Calculated properties

Crystal, Symmetry, Case, Functional, Remark, Result, lab value
TaIr2, Fd-3m, on the lattice of TaCo2, hybrid DFT (HSE06), -, theoretical band gap 0.00 eV, -
Ge5C, "Fmmm, #69", -, DFT (PBEsol), -, energy of formation 0.56 eV/atom, -
YTaN2O, "P4mm, #99", at p = 10 GPa, hybrid DFT (HSE06), -, theoretical smallest direct gap 2.196 eV; hole mass (harmonic mean over directions) 0.438 m_e; shear modulus (Hill average) 71.96 GPa; Young's modulus (Hill average) 192.9 GPa; elastic constant C11 358.1 GPa; elastic constant C12 159.8 GPa, "YTaN2O (alloy, Pnma) at ambient pressure: band gap 2.1 eV (diffuse reflectance)"
ordered Sn0.125Ge0.8125Si0.0625, "P3m1, #156", -, PET-OMat-S (machine-learned potential), -, elastic constant C44 31.33 GPa; Poisson's ratio (Hill average) 0.221; Vickers hardness (empirical estimate) 5.411 GPa; longitudinal speed of sound in a polycrystal 4.481 km/s; transverse speed of sound in a polycrystal 2.682 km/s; elastic Debye temperature 301.4 K, -
Cu2GaFeO4, P-6m2, -, hybrid DFT (HSE06), -, energy of formation -1.35 eV/atom, -
Zr-Rh-Ga compound ZrRh4Ga3, "R-3m, #166", -, DFT (r2SCAN), -, density of states within about 0.2 eV of the Fermi level 0.533 states/eV per atom, -
Heusler ZrCo2Sn, Fm-3m, -, HSEsol, -, largest spin moment on one atom 1.399 μB, -
NaO2Br, "C2/c, #15", with the lattice vectors of NaO2Cl, DSH, -, theoretical band gap 4.80 eV, -
ferrocene (C10H10Fe), "P21/c, #14", at p = 3 GPa, DFT (PBEsol), -, theoretical smallest direct gap 2.671 eV, -
Sc2Co3Ir3B4 (scandium cobalt iridium boride), "P6/mmm, #191", -, DFT (PBEsol), -, density of states within about 0.4 eV of the Fermi level 0.547 states/eV per atom; largest spin moment on one atom 0.000 μB, -
Ti4Ga2GeC, "P-3m1, #164", -, DFT (r2SCAN), -, energy of formation -0.59 eV/atom, -
ordered Cd0.2Zn0.8Se0.6Te0.4, "Cm, #8", -, DFT (PBEsol), -, theoretical band gap 0.70 eV, -
In4B3As7, "R3m, #160", -, DFT (r2SCAN), -, volume 22.0 Å³/atom, -
Ag2CuSiO4, "I-4, #82", -, DFT (r2SCAN), -, reflectance at 589 nm 9.215 %; refractive index at 589 nm 1.702; extinction coefficient at 589 nm 0.445; refractive index at 193 nm 2.045; extinction coefficient at 193 nm 0.563, -
ZnTe (zinc telluride), "P6422, #181", (11-20) in-plane biaxial strain of -2.4%, WC, -, theoretical band gap 0.54 eV, unstrained ZnTe (F-43m): band gap 2.39 eV (2 K)
KMg2F5 (potassium magnesium fluoride), "Immm, #71", -, HSE06+BSE, -, binding energy of the lowest direct exciton 1.473 eV; energy of the lowest bright exciton 7.384 eV; refractive index at 589 nm with excitons 1.448, -
Mo-Fe compound Mo3Fe, "Pm-3n, #223", -, HISS, -, largest spin moment on one atom 3.219 μB; Poisson's ratio (Hill average) 0.321; longitudinal speed of sound in a polycrystal 6.357 km/s; transverse speed of sound in a polycrystal 3.262 km/s; elastic Debye temperature 443.9 K, -
Cr-Pd compound CrPd3, "I4/mmm, #139", -, PET-OMat-S (machine-learned potential), -, volume 14.9 Å³/atom, -
NbSn3S2Se6, "P2/m, #10", -, rev-vdW-DF2, -, volume 24.8 Å³/atom, -
monoclinic W18O49, -, (001) in-plane biaxial strain of +0.75%, MS-PBEl, -, density of states within about 0.4 eV of the Fermi level 0.187 states/eV per atom, -
Al2SSe2, "I41md, #109", at p = 1 GPa, DFT (PBEsol), -, mean electron mass 0.37 m_e, -
Hf2Zr2NbS10 (hafnium zirconium niobium sulfide), "P3m1, #156", (0001) in-plane biaxial strain of +0.5%, r2SCAN+D3(BJ), -, theoretical band gap 0.00 eV, -
Al2SeS, -, sheet, LDA+SOC, -, ionization energy 6.09 eV, -
Cd5SnS5Se, "P3m1, #156", -, HSE12, -, theoretical band gap 0.00 eV, -
MnSn2TaO8, Imm2, -, MACE-MPA-0 (machine-learned potential), -, highest zone-centre vibration of the computed cell 755.3 cm⁻¹; energy relative to the Cmmm order -6.476 meV/atom, -
ordered K0.5Na0.5SrCl3, "R3, #146", uniaxial strain ε = +2.25% along [11-20], DFT (PBEsol), -, volume 30.6 Å³/atom, -
Sr3SiO, Pnma, +2.25% shear strain between [010] and [001], hybrid DFT (HSE06), -, theoretical band gap 0.84 eV, "unstrained Sr3SiO (Pnma): band gap 0.84 eV (powder, diffuse reflectance)"
LiRuPb2O6 (lithium ruthenium lead oxide), "R3, #146", -, DFT (PBEsol), doubtful: two programs disagree under PBEsol, largest spin moment on one atom 0.363 μB, -
Cd3ZnHg2O6 (cadmium zinc mercury oxide), "C2/m, #12", "67% unlike-species pairs, C2/m ordering", AK13, -, theoretical band gap 1.39 eV, -
ordered Hf0.5Zr0.5S2, "P-3m1, #164", -, GW (G0W0@PBEsol), -, theoretical smallest direct gap 2.490 eV, -
HgZn5S5Se, "P3m1, #156", -, Stillinger-Weber (force field), -, lowest optical phonon at the zone centre (negative if imaginary) 33.15 cm⁻¹, -
AgNaIn2Te4, I-42m, -, OFR2, -, mean electron mass 0.10 m_e, -